Simulation summary

CsOsTeO6 [P-4m2, tetragonal]; r2SCAN+rVV10; largest atom-resolved magnetic moment 0.94 μ_B; saturation magnetization 0.00 T; energy advantage of parallel spin alignment over the best alternative arrangement -168 meV per magnetic atom
GdAsTe [P-62m]; PBE; largest atom-resolved magnetic moment 6.94 μ_B; saturation magnetization 0.00 T; magnitude of the spin polarization at the Fermi level 0.0 %; energy advantage of parallel spin alignment over the best alternative arrangement -2 meV per magnetic atom
Fe3CoN [Pm-3m, cubic]; r2SCAN; largest atom-resolved magnetic moment 2.54 μ_B; saturation magnetization 2.16 T; magnitude of the spin polarization at the Fermi level 83 %; energy advantage of parallel spin alignment over the best alternative arrangement 94 meV per magnetic atom
CeAsSe [P4/nmm]; r2SCAN; largest atom-resolved magnetic moment 0.84 μ_B; magnitude of the spin polarization at the Fermi level 0.0 %
MgZnVO4 [P4_122, tetragonal]; r2SCAN+U (remark: the magnetic order is undecided); largest atom-resolved magnetic moment 0.79 μ_B; saturation magnetization 0.00 T; energy advantage of parallel spin alignment over the best alternative arrangement -0.4 meV per magnetic atom
Co3NiH2 [P-3m1, trigonal]; r2SCAN+rVV10; largest atom-resolved magnetic moment 1.78 μ_B; saturation magnetization 1.48 T; magnitude of the spin polarization at the Fermi level 63 %; energy advantage of parallel spin alignment over the best alternative arrangement 42.9 meV per magnetic atom
MnGaF5 [C2/c, monoclinic]; r2SCAN+U; largest atom-resolved magnetic moment 4.20 μ_B; saturation magnetization 0.00 T; energy advantage of parallel spin alignment over the best alternative arrangement -3 meV per magnetic atom
Fe2VO5F [Cc, monoclinic]; r2SCAN+U; largest atom-resolved magnetic moment 3.90 μ_B; saturation magnetization 0.00 T; energy advantage of parallel spin alignment over the best alternative arrangement -108 meV per magnetic atom
Li10Fe9O19 [C2/m, monoclinic]; r2SCAN+U; largest atom-resolved magnetic moment 3.95 μ_B; saturation magnetization 0.00 T; energy advantage of parallel spin alignment over the best alternative arrangement -137 meV per magnetic atom
Tl2CuCoCl6 [I4/m, tetragonal]; r2SCAN+U (remark: the magnetic order is undecided); largest atom-resolved magnetic moment 2.59 μ_B; saturation magnetization 0.00 T; energy advantage of parallel spin alignment over the best alternative arrangement 0.0 meV per magnetic atom
Cs2Cr7O16 [P-42m, tetragonal]; r2SCAN; largest atom-resolved magnetic moment 2.21 μ_B; saturation magnetization 0.00 T; energy advantage of parallel spin alignment over the best alternative arrangement -28.2 meV per magnetic atom
Li2CoSnO4 [P2/c, monoclinic]; r2SCAN+U; largest atom-resolved magnetic moment 2.61 μ_B; saturation magnetization 0.00 T; energy advantage of parallel spin alignment over the best alternative arrangement -1 meV per magnetic atom
TiVNiZn [F-43m]; r2SCAN; largest atom-resolved magnetic moment 2.13 μ_B; saturation magnetization 0.65 T; magnitude of the spin polarization at the Fermi level 100 %; energy advantage of parallel spin alignment over the best alternative arrangement 94 meV per magnetic atom
rubidium ferrite [I-42d, tetragonal]; r2SCAN+U; largest atom-resolved magnetic moment 3.68 μ_B; saturation magnetization 0.00 T; energy advantage of parallel spin alignment over the best alternative arrangement -323.9 meV per magnetic atom [experiment: RbFeO2 (Pbca): ordered moment 3.925 μB (for Fe, neutron powder diffraction)]
ZnMn2F6 [C2/m, monoclinic]; PBE; largest atom-resolved magnetic moment 4.19 μ_B; saturation magnetization 0.50 T; energy advantage of parallel spin alignment over the best alternative arrangement -27 meV per magnetic atom
Ca2ScRuO6 [P1]; r2SCAN; largest atom-resolved magnetic moment 1.52 μ_B; saturation magnetization 0.00 T; energy advantage of parallel spin alignment over the best alternative arrangement -24 meV per magnetic atom
LaGdCl6 [P-1, triclinic]; r2SCAN; largest atom-resolved magnetic moment 6.98 μ_B; saturation magnetization 0.40 T; energy advantage of parallel spin alignment over the best alternative arrangement 0.0 meV per magnetic atom
LiMn2AsO6 [R3, rhombohedral]; r2SCAN+U; largest atom-resolved magnetic moment 4.02 μ_B; saturation magnetization 0.99 T; energy advantage of parallel spin alignment over the best alternative arrangement 7 meV per magnetic atom
Na2Fe3Ni9As7 [P-6, hexagonal]; r2SCAN; largest atom-resolved magnetic moment 2.50 μ_B; saturation magnetization 0.00 T; magnitude of the spin polarization at the Fermi level 0.0 %; energy advantage of parallel spin alignment over the best alternative arrangement -43 meV per magnetic atom
Na2WTcO6 [P-1, triclinic]; r2SCAN+U; largest atom-resolved magnetic moment 1.24 μ_B; saturation magnetization 0.00 T; energy advantage of parallel spin alignment over the best alternative arrangement -168 meV per magnetic atom
Pb2Mn3(HPO4)2(PO4)2 [P2_1/c, monoclinic]; r2SCAN; largest atom-resolved magnetic moment 4.24 μ_B; saturation magnetization 0.00 T; energy advantage of parallel spin alignment over the best alternative arrangement -5 meV per magnetic atom
Rb2MoBr6 [I4/mmm, tetragonal]; r2SCAN+rVV10; largest atom-resolved magnetic moment 1.46 μ_B; saturation magnetization 0.00 T; energy advantage of parallel spin alignment over the best alternative arrangement -6 meV per magnetic atom
PuPd3B2 [P6/mmm, hexagonal]; PBE; largest atom-resolved magnetic moment 5.21 μ_B; saturation magnetization 0.78 T; magnitude of the spin polarization at the Fermi level 46 %; energy advantage of parallel spin alignment over the best alternative arrangement 28 meV per magnetic atom
Fe2CoNi [Pm-3m]; r2SCAN; largest atom-resolved magnetic moment 3.10 μ_B; saturation magnetization 2.20 T; magnitude of the spin polarization at the Fermi level 75 %; energy advantage of parallel spin alignment over the best alternative arrangement 173 meV per magnetic atom
Ba3CdGa2Si3 [P-62m, hexagonal]; r2SCAN; largest atom-resolved magnetic moment 0.04 μ_B; saturation magnetization 0.02 T; magnitude of the spin polarization at the Fermi level 15 %; energy advantage of parallel spin alignment over the best alternative arrangement 11.3 meV per magnetic atom
Mn4Ni2In [P4/mmm, tetragonal]; r2SCAN; largest atom-resolved magnetic moment 3.73 μ_B; saturation magnetization 0.00 T; magnitude of the spin polarization at the Fermi level 0.0 %; energy advantage of parallel spin alignment over the best alternative arrangement -19 meV per magnetic atom
Mg2NiTaO6 [R3, rhombohedral]; r2SCAN+U (remark: the magnetic order is undecided); largest atom-resolved magnetic moment 1.71 μ_B; saturation magnetization 0.11 T; energy advantage of parallel spin alignment over the best alternative arrangement 0.0 meV per magnetic atom
Mn3Os3SiAs2 [P-62m, hexagonal]; r2SCAN; largest atom-resolved magnetic moment 3.87 μ_B; saturation magnetization 1.18 T; magnitude of the spin polarization at the Fermi level 6 %; energy advantage of parallel spin alignment over the best alternative arrangement 58 meV per magnetic atom
iron telluride [C2/m, monoclinic]; r2SCAN+rVV10; largest atom-resolved magnetic moment 3.15 μ_B; saturation magnetization 0.00 T; magnitude of the spin polarization at the Fermi level 0.0 %; energy advantage of parallel spin alignment over the best alternative arrangement -88.8 meV per magnetic atom [experiment: FeTe (P4/nmm): ordered moment 2.3 μB (for Fe, approximate)]
Mn3(CO3)F5 [P-62m, hexagonal]; r2SCAN+U; largest atom-resolved magnetic moment 3.90 μ_B; saturation magnetization 0.00 T; magnitude of the spin polarization at the Fermi level 0.0 %; energy advantage of parallel spin alignment over the best alternative arrangement -6 meV per magnetic atom
Co4InO8 [F-43m, cubic]; r2SCAN+U (remark: the magnetic order is undecided); largest atom-resolved magnetic moment 1.25 μ_B; saturation magnetization 0.09 T; energy advantage of parallel spin alignment over the best alternative arrangement 0.0 meV per magnetic atom
ThMnC2 [Amm2]; r2SCAN; largest atom-resolved magnetic moment 2.39 μ_B; saturation magnetization 0.00 T; magnitude of the spin polarization at the Fermi level 0.0 %; energy advantage of parallel spin alignment over the best alternative arrangement -35 meV per magnetic atom